Benchmark for C6H12Cl2GeSe2 (Cmc21)

Volume. Calculations give 11.83 Å³/atom with r2SCAN+rVV10. Experiment gives 12.11 Å³/atom (120 K, diffraction).